HSE06+D3(BJ) gives monoclinic WTaSe3S in No. 6 a cell volume per atom of 19 A^3/atom. PET-OMat-S (machine-learned potential) gives Sc4Au4SnGe3 in P-43m a cell volume per atom of 21 A^3/atom. PET-OMAD-S (machine-learned potential) gives orthorhombic CuHf2B2 in No. 65 a cell volume per atom of 12 A^3/atom. DFT (r2SCAN) predicts that AlBP2 in R3m has a cell volume per atom of 16 A^3/atom. rVV10 gives trigonal BiSeCl in No. 156 a cell volume per atom of 30 A^3/atom. rVV10 gives rhombohedral Hg4SnSe4Te in No. 160 (remark: doubtful: two programs disagree under rVV10) a cell volume per atom of 26 A^3/atom. SCAN+rVV10 gives monoclinic SiWO5 in No. 15 a cell volume per atom of 12 A^3/atom. MACE-MPA-0 (machine-learned potential) predicts that orthorhombic Zn4YMg in No. 71 has a cell volume per atom of 19 A^3/atom. DFT (r2SCAN) gives Sn2Ge3 in R3m a cell volume per atom of 28 A^3/atom. HISS predicts that Ba2Y2LiAg3 in I4mm has a cell volume per atom of 30 A^3/atom. PET-OMat-S (machine-learned potential) predicts that orthorhombic ordered Hg0.5Cd0.5Se in No. 26 has a cell volume per atom of 30 A^3/atom. DFT (LDA) predicts that tetragonal AlGa2Ni3 in No. 123 has a cell volume per atom of 11 A^3/atom. PET-OMat-S+D3(BJ) (machine-learned potential) predicts that hexagonal ordered Ba0.5Ca0.5As in No. 187 (+2% uniaxial strain along [1-100]) has a cell volume per atom of 31 A^3/atom. In the lab, WCaO4 (I41/a) shows a volume of 13.03 Å³/atom (diffraction). PET-MAD-S 1.6 (machine-learned potential) predicts that tetragonal WCaO4 in No. 88 has a cell volume per atom of 13 A^3/atom. rev-vdW-DF2 gives rhombohedral AlGaO3 in No. 160 (at 0.5 GPa) a cell volume per atom of 10 A^3/atom. DFT (r2SCAN) predicts that monoclinic GaWS4 in No. 12 has a cell volume per atom of 19 A^3/atom.